Calculated properties

With PBE+D3(BJ), we obtain for BeIBr (space group Ima2) (-3.6% biaxial strain in the (001) plane, other dimensions held) an energy relative to the unstrained cell of 7.826 meV/atom and a mean in-plane stress, positive in tension of -1.250 GPa. Calculations on KY2CuS4 (space group Cmcm) (+1% biaxial strain in the (001) plane, other dimensions held) with DFT (PBE) (remark: doubtful: the differences between the cells may be largely numerical noise or rounding) yield a mean electron effective mass of 0.70 m_e. Calculations on MgZnGa4O8 (space group F-43m) with DFT (PBE) yield a static dielectric constant of 11.2. With PET-OMat-S (machine-learned potential), we obtain for Zn2As2O7 (space group C2/m) (+1% biaxial strain in the (010) plane) a volume of 12.6 Å³/atom. Measurements on unstrained Zn2As2O7 (C2/c) find a volume of 12.13 Å³/atom (240 K, diffraction). With DFT (PBEsol), we obtain for ordered In0.5Sc0.5N (space group P3m1) (on the lattice of InGaN2) a calculated band gap of 0.57 eV. Calculations on Zr2Ti3N5 (space group R-3m) (at 1.5 GPa) with BLYP yield a density of states within about 0.2 eV of the Fermi level of 0.398 states/eV per atom. Calculations on YInN2 (space group R-3m) with PW91 yield a volume of 14.0 Å³/atom. Calculations on zinc-blende GaN (space group F-43m) with WC yield a calculated band gap of 1.72 eV. Experimentally, it has a band gap of 3.27 eV (sphalerite). With DFT-LDA, we obtain for K2Se3 (space group Cmc2_1) (-3% biaxial strain in the (010) plane) a lowest optical phonon at the zone centre (negative if imaginary) of 63.24 cm⁻¹. With DFT (PBEsol), we obtain for ordered Ga0.2Sc0.8N (space group I4/m) a calculated band gap of 0.48 eV. With CHGNet 0.3.0 (machine-learned potential), we obtain for Y2O3 (space group P-42_1c) (+0.8% biaxial strain in the (110) plane) an energy relative to the unstrained cell of 0.897 meV/atom and a mean in-plane stress, positive in tension of 0.946 GPa. With TPSS, we obtain for Ti3VO8 (space group Cmmm) (+1.2% biaxial strain in the (001) plane) a net magnetic moment of 0.08 μB/atom. With DFT (PBEsol), we obtain for LaGa6 (space group Pm-3m) (remark: without LO-TO splitting) a highest zone-center phonon frequency of 398 cm-1. Calculations on Sn2MgIn (space group Fm-3m) with DFT (PBEsol) (remark: doubtful) yield a density of states within about 0.2 eV of the Fermi level of 0.516 states/eV per atom and a mean Fermi velocity of 8.558 10⁵ m/s. Calculations on LiCaSb (space group P4/nmm) with r2SCAN meta-GGA (remark: doubtful) yield a mean electron effective mass of 0.22 m_e. With PBE+U, we obtain for alpha-V2O5 (space group Pmmn) (at 5 GPa) a calculated band gap of 1.86 eV. Experimentally, V2O5 (orthorhombic alpha-V2O5, Pmmn) at ambient pressure has an optical gap of 2.47 eV (powder, UV-Vis absorption).